Simulation summary

At the DFT (r2SCAN) level, Ti3Ge [Pm-3n] shows an electronic DOS in a window of about ±0.2 eV centered on the Fermi energy of 1.421 states/eV per atom, a G_H of 59.60 GPa, a polycrystalline Young's modulus (Hill) of 155.5 GPa, a C11 of 234.7 GPa, a C12 of 81.36 GPa and a C44 of 50.32 GPa.
According to rSCAN, scandium tantalate (ScTaO4) [Cmmm] has a calculated band gap of 3.0 eV.
At the DFT (PBEsol) level, Ba2PbMnO6 [P-3m1] (parallel spin configuration) shows a total magnetic moment per atom of 0.3 μB/atom.
At the DFT-LDA level, Li2In2SiS6 [Cc] shows a calculated direct gap E_g,dir of 1.994 eV. In the lab, Li2In2SiS6 (Cc) shows a band gap of 3.61 eV.
According to TASK, Pb4ZnS4Se [R3m] has a calculated direct gap E_g,dir of 2.273 eV.
According to vdW-DF3-opt2, SbS [P-3m1] (under biaxial strain of -0.5% in the (0001) plane) has a volume of 25 Å³ per atom.
At the DFT (r2SCAN) level, Hf2Zr3N4 [P-3m1] (remark: doubtful: the average over energy may be far from the value at the Fermi level itself, and can even change the other way) shows an electronic DOS in a window of about ±0.2 eV centered on the Fermi energy of 0.383 states/eV per atom.
According to r²SCAN+D3(BJ), C6H9N3S2 [P21] (at 1 GPa) has a volume of 10 Å³ per atom.
According to DFT (PBEsol), PuSn [Fm-3m] (remark: not the ground state; doubtful) has an enthalpy of formation of 0.0 eV atom⁻¹.
According to DFT (PBEsol), MoCr2AlC2 [P63/mmc] (remark: without LO-TO splitting) has a highest Γ-point phonon frequency of 657 1/cm.
At the DFT (r2SCAN) level, BaCu4As2 [R-3m] (under biaxial strain of +0.8% in the (0001) plane) shows an a of 4.224 Å, a c of 24.60 Å, a ρ of 7.093 g/cc, an average distance from each atom to its closest neighbor of 2.570 Å, a shortest Cu–X distance (X in the first shell) of 2.426 Å and a longest Cu bond length in the first coordination shell of 3.107 Å. When unstrained BaCu4As2 (R-3m) is measured, a = 4.234, c = 24.475 Å (diffraction).
At the DFT-LDA level, ordered Hf0.5Ti0.5CoGe2 [P4mm] shows an electronic DOS in a window of about ±0.2 eV centered on the Fermi energy of 0.574 states/eV per atom.
At the PBEsol+DMFT level, NbPtSe3Te [Cm] shows a maximum PM-phase persistent d-shell moment of 0.132 μB, a max. d-shell μ_inst of 1.714 μB and a quasi-particle mass in units of the bare band mass of 1.051.
At the DFT-LDA level, Mn2NiSi [I4/mmm] shows a wavenumber of the lowest-lying optical phonon at the Brillouin zone centre (negative if imaginary) of 113.3 1/cm.
At the r²SCAN+rVV10 level, In5PAs3Sb [Imm2] shows an enthalpy of formation of -0.3 eV atom⁻¹.
According to DFT (PBEsol), vanadyl phosphate (VPO5) [P42/mbc] (-1% strain applied along the [001] axis) has a static dielectric constant of 11.